| Compound | Symmetry | Case | lab value | Method | Remark | Result |
|---|---|---|---|---|---|---|
| CuS2Se3Y6 | C2/m | (010) face, 5.9 Å thick layer | - | PET-OMat-S (machine-learned potential) | - | surface energy 0.88 J m⁻² |
| CsCuF3 | I4/mcm | - | - | DFT-PBEsol | - | volume 16.3 Å3/atom |
| CaClNSr | R3m | (11-20) face, 3.7 Å thick layer | - | DFT (r2SCAN) | - | ionisation energy 2.55 eV |
| Ca4GeTe3S2 | P1 | - | - | TASK | doubtful | electron band mass 0.51 m_e |
| Ba2AgIn3Sn4 | C222 | - | - | DFT-PBEsol | - | a 7.187 Å; b lattice parameter 7.230 Å; unit-cell parameter c 11.29 Å |
| BaO3Ta | Pm-3m | - | - | DFT (r2SCAN) | - | density of states N(E) averaged over approximately EF ± 0.4 eV 0.236 states/eV per atom; arithmetic mean of the Voigt and Reuss shear moduli 99.78 GPa; isotropic Young's modulus in the Voigt–Reuss–Hill (VRH) scheme 255.9 GPa; c11 374.0 GPa; c12 107.0 GPa; c44 82.00 GPa |
| Nb8TaTi2 | C2/m | (110) face, 8.6 Å thick layer | - | DFT (r2SCAN) | - | surface energy 2.43 J m⁻² |
| Co2NiV | R-3m | (0001) face, 17.9 Å thick layer | - | DFT-PBEsol | doubtful | net magnetization 0.24 μB/atom |
| Ag3Pt | Pm-3m | zinc substituting for platinum (Zn_Pt), 1-in-8 replacement | - | optB88-vdW | doubtful: it includes the strain energy of another functional's geometry | substitution energy -0.23 eV |
| La4N2O3 | C2/m | (010) face, 5.5 Å thick layer | - | HSE12 | - | ionisation energy 3.60 eV |
| Cu3Ir2 | R-3m | (10-11) face, 9.2 Å thick layer | - | DFT (r2SCAN) | - | workfunction 4.92 eV |
| AgGa3La2Pd2Pt2 | I212121 | - | - | DFT-PBEsol | - | heat of formation -0.79 eV per atom |
| MgZr3Rh4 | R-3m | (11-20) surface, 4.6 Å film | - | HSE03 | doubtful: it includes the strain energy of another functional's geometry | surface energy 1.55 J m⁻² |
| AgCo3Ni2 | P-6m2 | (11-20) face, 3.8 Å thick layer | - | hybrid DFT (HSE06) | - | calculated energy gap 0.00 eV |
| Ir2NbW | Pmmm | neutral iridium-on-tungsten antisite defect (Ir_W), pure-element reservoirs, 32-atom supercell | - | r²SCAN+SOC | doubtful: it includes the strain energy of another functional's geometry | defect formation enthalpy ΔHf -0.26 eV |
| HfNbTa | I4mm | (100) face, 8.4 Å thick layer | - | DFT-PBEsol | - | workfunction 3.53 eV |
| SrRh2 | P63/mmc | - | - | HISS | - | density of states N(E) averaged over approximately EF ± 0.4 eV 0.570 states/eV per atom |
| AgAsLi2S3Se | Cm | - | - | PET-MAD-S 1.6 (machine-learned potential) | - | arithmetic mean of the Voigt and Reuss shear moduli 14.08 GPa; isotropic Young's modulus in the Voigt–Reuss–Hill (VRH) scheme 37.59 GPa; Γ-point frequency of the computational cell's topmost phonon branch 409.9 cm⁻¹; ΔH_mix relative to Li2AgAsS4 (I-42m) and Li2AgAsSe4 (I-42m) 2.100 meV atom⁻¹; Hill-averaged Poisson ratio 0.335; longitudinal acoustic velocity (polycrystalline average) 3.985 km/s |
| Rh2YZn4 | P42/mnm | (100) face, 14.7 Å thick layer | - | DFT (r2SCAN) | - | density of states N(E) averaged over approximately EF ± 0.2 eV 0.352 states/eV per atom |
| TeO2 | Ima2 | (100) surface, 10.4 Å film | bulk TeO2 (alpha-TeO2 (paratellurite), P41212): smallest direct gap 3.79 eV (powder, diffuse reflectance spectroscopy) | hybrid DFT (HSE06) | doubtful: the cells may differ in a second way, such as a distortion that only some of them made, so their differences needn't come from the stated change | calculated minimum direct band gap 3.749 eV |
| Cu3Au-type Mn3Pt | - | tin substituting for platinum (Sn_Pt), 25% Sn substitution | - | DFT-PBEsol | - | density of states N(E) averaged over approximately EF ± 0.4 eV 1.358 states/eV per atom; near-EF spin polarization 14.95 %; net μ_spin per cell 9.473 μ_B; largest atomic spin magnetic moment 0.800 μ_B |
| CoSnZn | Ama2 | (010) face, 8.1 Å thick layer | - | DFT-PBEsol | - | workfunction 4.45 eV |
| AlAsGa4N2P2 | Pm | - | - | hybrid DFT (HSE06) | doubtful: it includes the strain energy of another functional's geometry | heat of formation -0.30 eV per atom |
| CGa6V10 | P-31m | - | - | DFT (r2SCAN) | - | a 7.300 Å; unit-cell parameter c 4.859 Å |
| RuZr4 | P-1 | - | - | DFT-PBEsol | - | density of states N(E) averaged over approximately EF ± 0.4 eV 1.060 states/eV per atom; arithmetic mean of the Voigt and Reuss shear moduli 49.49 GPa; isotropic Young's modulus in the Voigt–Reuss–Hill (VRH) scheme 130.5 GPa; Hill-averaged Poisson ratio 0.318; longitudinal acoustic velocity (polycrystalline average) 4.891 km/s; polycrystalline transverse sound velocity 2.525 km/s |
| As4Ca3Zn2 | C2/m | indium substituting for zinc (In_Zn), 1-in-8 replacement | - | DFT-PBEsol | - | substitution energy 0.41 eV |
| BaIn6Ga2 | P4/mmm | - | - | DFT-PBEsol | - | a 4.578 Å; unit-cell parameter c 10.97 Å; calculated density 6.975 g cm⁻³; mean nearest-neighbour (NN) spacing 2.950 Å; average distance between Ga and its 5 nearest neighbours 2.809 Å |
| Al2CuIr | Cmme | gallium substituting for aluminum (Ga_Al) (14-fold site), 1-in-24 replacement | - | r²SCAN+SOC | - | density of states N(E) averaged over approximately EF ± 0.4 eV 0.090 states/eV per atom |
| ordered W0.5Mo0.5Se0.5Te1.5 | Pmm2 | neutral tellurium monovacancy (V_Te) (site 3 of 3), 24-site supercell | - | GW (G0W0@r²SCAN) | - | calculated widest band gap in the vicinity of the Fermi level 0.688 eV; calculated gap between the highest occupied and lowest unoccupied levels 0.688 eV |
| Nb2Fe | I4/mmm | (100) surface, 6.2 Å film | - | DFT-PBEsol | - | net magnetization 0.29 μB/atom |
| C4MoNb2Ti | I-4m2 | - | - | hybrid DFT (HSE06) | - | density of states N(E) averaged over approximately EF ± 0.4 eV 0.343 states/eV per atom |
| AuBiCu5Sn5 | P1 | neutral gold interstitial (Au_i), pure-element reservoirs, 24-atom supercell | - | rev-vdW-DF2 | doubtful: it includes the strain energy of another functional's geometry | defect formation enthalpy ΔHf 0.66 eV |